Calculations on rhombohedral P8O9 [R-3m] with rev-vdW-DF2 yield a density of states within about 0.4 eV of the Fermi energy of 0.203 states/eV per atom.
With LDA, we obtain for monoclinic Sb2As2Te3 [Pm] (at 3 GPa) a density of states within about 0.4 eV of the Fermi energy of 0.191 states/eV per atom.
Calculations on Cr5Al2CN2 [R-3m] (spins alternating (11-20) planes) with r2SCAN yield a density of states within about 0.4 eV of the Fermi energy of 0.432 states/eV per atom, a max. atomic spin moment ms of 2.459 Bohr magnetons and a total energy with respect to the ferromagnetically initialized calculation of -100.8 meV per Cr atom.
With HSE06+D3(BJ), we obtain for monoclinic CHN5Te3 [Cc] a density of states within about 0.4 eV of the Fermi energy of 0.171 states/eV per atom.
With r2SCAN, we obtain for cubic molybdenum dioxide [Pa-3] a density of states within about 0.4 eV of the Fermi energy of 0.232 states/eV per atom, a spin polarization near EF of 96.88 %, an arithmetic mean of the Voigt and Reuss shear moduli of 118.3 GPa, an aggregate Young's modulus Y (VRH) of 311.0 GPa, a C11 of 427.3 GPa and a C12 of 204.3 GPa.
Calculations on tetragonal BaFeO2H [P4/mmm] (spins up-up-down) with LDA yield a density of states within about 0.4 eV of the Fermi energy of 0.381 states/eV per atom, a spin polarization near EF of -8.88 % and a max. atomic spin moment ms of 2.415 Bohr magnetons.
Calculations on tetragonal Fe2Ru9Au [P4/mmm] with rMS-RPBEl yield a density of states within about 0.4 eV of the Fermi energy of 1.051 states/eV per atom, a spin polarization near EF of -0.46 % and a max. atomic spin moment ms of 2.264 Bohr magnetons.
With r2SCAN, we obtain for MgCd3Hf4Bi4 [Amm2] a density of states within about 0.4 eV of the Fermi energy of 0.412 states/eV per atom.
Calculations on tetragonal Ni6CuAgGa4 [I4/mmm] (+2% biaxial strain in the (100) plane) with PBEsol yield a density of states within about 0.4 eV of the Fermi energy of 0.514 states/eV per atom, a strain energy per atom of 8.012 meV per atom and a mean in-plane normal stress in the tension-positive convention of 5.049 GPa.
With LDA, we obtain for trigonal copper(II) oxide [P3221] a density of states within about 0.4 eV of the Fermi energy of 0.708 states/eV per atom.
Calculations on monoclinic TiVSn2S8 [P2/m] (+2% biaxial strain in the (001) plane, other dimensions held) with rev-vdW-DF2 yield a density of states within about 0.4 eV of the Fermi energy of 0.404 states/eV per atom, a spin polarization near EF of 32.54 %, a max. atomic spin moment ms of 0.674 Bohr magnetons, a strain energy per atom of 4.299 meV per atom and a mean in-plane normal stress in the tension-positive convention of 1.741 GPa.
Calculations on tetragonal SrMg2PbGe [I4mm] with optB88-vdW (remark: doubtful: the average over energy may be far from the value at the Fermi level itself, and can even change the other way) yield a density of states within about 0.4 eV of the Fermi energy of 0.350 states/eV per atom.
With PBEsol, we obtain for CrAu4 [I4/m] (spins up-up-down) a density of states within about 0.4 eV of the Fermi energy of 0.500 states/eV per atom, a spin polarization near EF of 11.19 %, a max. atomic spin moment ms of 3.461 Bohr magnetons and an energy relative to the ferromagnetically initialized state of -25.57 meV per Cr atom. In experiments on CrAu4 (Au4X structure, I4/m), the ordered moment is 3.2 μB (for Cr, literature magnetic measurement).
Calculations on cubic PuTl3 [Pm-3m] (+1.5% biaxial strain in the (111) plane) with TM yield a density of states within about 0.4 eV of the Fermi energy of 1.822 states/eV per atom and a max. atomic spin moment ms of 5.506 Bohr magnetons.
Calculations on cubic LaAu3O4 [Pm-3n] with vdW-DF yield a density of states within about 0.4 eV of the Fermi energy of 0.330 states/eV per atom.
Calculations on orthorhombic Mn3B [Pnma] with BEEF-vdW yield a density of states within about 0.4 eV of the Fermi energy of 1.179 states/eV per atom, a spin polarization near EF of 15.11 % and a max. atomic spin moment ms of 2.908 Bohr magnetons.
Calculations on trigonal Hf3TiP4 [P3m1] with r2SCAN yield a density of states within about 0.4 eV of the Fermi energy of 0.309 states/eV per atom.
Calculations on monoclinic CoNiAgSb4 [C2/m] with LDA yield a density of states within about 0.4 eV of the Fermi energy of 0.572 states/eV per atom.
With r2SCAN, we obtain for monoclinic Ni5Sn [C2/m] (spins ferromagnetic) a density of states within about 0.4 eV of the Fermi energy of 1.063 states/eV per atom, a spin polarization near EF of -49.82 % and a max. atomic spin moment ms of 0.446 Bohr magnetons.
With optB88-vdW, we obtain for hexagonal Co10CuPd [P-6m2] a density of states within about 0.4 eV of the Fermi energy of 1.006 states/eV per atom, a spin polarization near EF of -43.22 % and a max. atomic spin moment ms of 1.657 Bohr magnetons.
With r2SCAN, we obtain for hexagonal Mg2Ga [P-62c] (at 4 GPa) a density of states within about 0.4 eV of the Fermi energy of 0.300 states/eV per atom.
Calculations on rhombohedral Ta3Nb4Co6 [R-3m] (-1.5% biaxial strain in the (0001) plane) with PBEsol yield a density of states within about 0.4 eV of the Fermi energy of 1.048 states/eV per atom, a strain energy per atom of 9.102 meV per atom and a mean in-plane normal stress in the tension-positive convention of -6.721 GPa.
With PBEsol, we obtain for Si3C2Sn [P3m1] (-0.75% biaxial strain in the (0001) plane) a density of states within about 0.4 eV of the Fermi energy of 0.164 states/eV per atom, a strain energy per atom of 1.587 meV per atom and a mean in-plane normal stress in the tension-positive convention of -2.106 GPa.
With r2SCAN, we obtain for monoclinic Mg4Zr4NiPd7 [Cm] a density of states within about 0.4 eV of the Fermi energy of 0.604 states/eV per atom.